{"compound": "SnIn6Au2", "space_group": "No. 164", "method": "DFT-PBEsol", "volume [Å³/atom]": 25.3}
{"compound": "WV3S8", "space_group": "No. 44", "method": "PBE+D3(BJ)", "volume [Å³/atom]": 16.7}
{"compound": "SnZrSr2O6", "space_group": "No. 87", "system": "+1.5% biaxial strain in the (100) plane", "method": "DFT-PBEsol", "volume [Å³/atom]": 13.8}
{"compound": "MoCo", "space_group": "R-3m", "system": "+1.5% biaxial strain in the (0001) plane", "method": "EAM (force field)", "volume [Å³/atom]": 14.3}
{"compound": "Nb2YLaO8", "space_group": "No. 5", "system": "-1% uniaxial strain along [010]", "method": "DFT-PBE", "volume [Å³/atom]": 13.4}
{"compound": "ReSSe", "space_group": "No. 160", "method": "PBE+D3(BJ)", "volume [Å³/atom]": 17.9}
{"compound": "K2PdBr4", "space_group": "P4/mmm", "method": "PET-OMAD-S (machine-learned potential)", "volume [Å³/atom]": 33.1, "lab value": "volume 33.79 Å³/atom (diffraction)"}
{"compound": "MoW6", "space_group": "No. 148", "method": "MACE-MPA-0 (machine-learned potential)", "volume [Å³/atom]": 16.0}